Calculated properties

TPSS predicts that Sc5Ag4In [P4/mmm] has a density of states within about 0.2 eV of the Fermi energy of 0.864 states/eV per atom.
TM predicts that monoclinic Cd3PbS4 [Pm, No. 6] (biaxial ε_∥ = +0.75%, (001) plane) (remark: doubtful: it relaxed to a cell whose proportions differ from the given one's by over 8%) has a reciprocal of the direction-averaged inverse hole effective mass of 0.979 m₀, an energy relative to the unstrained structure of 0.584 meV/atom and an average in-plane stress (tensile positive) of 0.558 GPa.
In the lab, unstrained Mo2S3 (P21/m) shows a volume of 16.48 Å³/atom (diffraction). PET-MAD-S 1.6 (machine-learned potential) gives monoclinic Mo2S3 [P21/m, No. 11] (biaxial ε_∥ = +2.25%, (001) plane) a cell volume per atom of 17 Å³/atom.
PET-OMat-S (machine-learned potential) gives triclinic Cd2HgSnTe4 [P1, No. 1] a cell volume per atom of 35 Å³/atom.
r2SCAN+rVV10 predicts that monoclinic GeO5Sc2 [C2/c, No. 15] has a m_e* of 0.81 m₀.
PBEsol+DMFT predicts that tetragonal As2Co2Y [I4/mmm, No. 139] has a maximum dynamically screened moment of a d shell in the paramagnetic state of 0.425 μB, a largest instantaneous d-shell moment m_inst of 1.397 μB and a quasi-particle mass in units of the bare band mass of 1.782.
HSE06 gives rhombohedral Hg3Mg4S6Se [R3m, No. 160] a computed energy band gap of 1.5 eV.
PET-OMat-S (machine-learned potential) gives orthorhombic Ru3W [Imm2, No. 44] (remark: without LO-TO splitting) a highest Γ-point phonon frequency of 213 cm^-1.
HSE03 gives monoclinic Co2HfS8Zr2 [C2/m, No. 12] (cell parameters taken from Mn2HfZr2S8) a largest atomic spin magnetic moment of 1.038 μB.
rSCAN predicts that cubic In2Se [Pn-3m, No. 224] has a cell volume per atom of 52 Å³/atom.
SevenNet-0 (machine-learned potential) gives triclinic BC2Re2Sc2 [P1, No. 1] a lowest zone-centre optic mode frequency (negative when imaginary) of 63.59 cm^-1.
HSE06 gives monoclinic Al4In2PSb5 [Cm, No. 8] (biaxial ε_∥ = -2.4%, (001) plane) a longest P bond length in the first coordination shell of 2.573 Å and a relative change in the (001) interplanar spacing of 1.354 %.
PBEsol predicts that orthorhombic CaCuO2 [Cmmm, No. 65] has a Debye temperature Θ_D from the average sound velocity of 453.6 K.
BEEF-vdW gives hexagonal LuNaTe2 [P63/mmc, No. 194] (remark: without LO-TO splitting) a highest Γ-point phonon frequency of 226 cm^-1.
PBE0-1/3 predicts that trigonal S6TiZr2 [P-31c, No. 163] (remark: doubtful: it includes the strain energy of another functional's geometry) has an E − E(P-31m order, 67% unlike pairs) of -0.246 meV/atom.
r²SCAN predicts that orthorhombic Al4GaN5 [Imm2, No. 44] has a bulk modulus K of 209 GPa.
r²SCAN predicts that RbCs5As2 [P3m1] has a formation energy per atom of -0.4 eV per atom.
TM gives cubic OSSc2Zr6 [Fm-3m, No. 225] (remark: doubtful: it includes the strain energy of another functional's geometry) a formation energy per atom of -0.9 eV per atom.
mBJ predicts that Ti3Ni3PtSb4 [Cm] (on the lattice of Ti3Ni3PtBi4) has a computed energy band gap of 0.5 eV.
PET-OMat-S (machine-learned potential) gives AgMnAuAsTe4 [I-4] a lowest zone-centre optic mode frequency (negative when imaginary) of 27.42 cm^-1.
GAM gives Ir7Ga3 [C2/m] (on the lattice of Co7Ga3) (remark: doubtful: a control may not isolate what it is meant to, or may not be quite as described) a density of states within about 0.2 eV of the Fermi energy of 0.531 states/eV per atom.
As measured, unstrained As2SnZn (I-42d) has a volume of 25.04 Å³/atom (diffraction). HSE06 gives chalcopyrite As2SnZn [I-42d, No. 122] (biaxial ε_∥ = -1.5%, (001) plane) a cell volume per atom of 25 Å³/atom.
PBEsol predicts that ReRh5Ni2 [I4/mmm] has a cell volume per atom of 13 Å³/atom.
PBEsol predicts that Cs2KRhCl6 [Fm-3m] has a lowest zone-centre optic mode frequency (negative when imaginary) of 20.76 cm^-1, an onset of the high-absorption region (α ≥ 10/μm) of 3.388 eV, a reflectance at 589 nm of 12.05 %, an index of refraction n for 589 nm light of 2.063, an optical extinction coefficient at a wavelength of 589 nm of 0.027 and an index of refraction n for 193 nm light of 1.915.
SG4 gives Cd2Be4Se3Te3 [P3m1] a computed energy band gap of 0.4 eV.
PBEsol predicts that rhombohedral GeRu4Si3 [R3, No. 146] (-2.4% [1-100] uniaxial strain) has a cell volume per atom of 13 Å³/atom.
HSE06 predicts that orthorhombic CaN6 [Fddd, No. 70] (remark: doubtful) has a reciprocal of the direction-averaged inverse hole effective mass of 3.747 m₀.
Experiment gives CH2N4 (P1) a formation enthalpy of 237.1 kJ/mol (quoted from the NIST WebBook). LDA gives CH2N4 [P1] (remark: doubtful: it includes the strain energy of another functional's geometry) a formation energy per atom of -0.1 eV per atom.
PET-OMat-S (machine-learned potential) predicts that orthorhombic Fe4GeP3Sr2 [Amm2, No. 38] has a Hill shear modulus of 52.26 GPa, a Hill-averaged Young's modulus of 126.4 GPa, a Poisson's ratio (Hill) of 0.209, an aggregate compressional wave velocity V_P of 5.054 km/s, a v_t (polycrystal) of 3.063 km/s and a Debye temperature Θ_D from the average sound velocity of 393.4 K.
LDA gives monoclinic C2H6O6 [P21/c, No. 14] (at 3 gigapascals) a computed energy band gap of 3.6 eV.
GW (G0W0@HSE06) gives triclinic C6H4F8N2O6 [P-1, No. 2] (under biaxial strain of +1.6% in the (100) plane, other dimensions fixed) a computed direct band gap of 9.825 eV.
HSE06 predicts that cubic S3W [Pm-3m, No. 221] (-0.5% [111] uniaxial strain) has a computed energy band gap of 0.0 eV.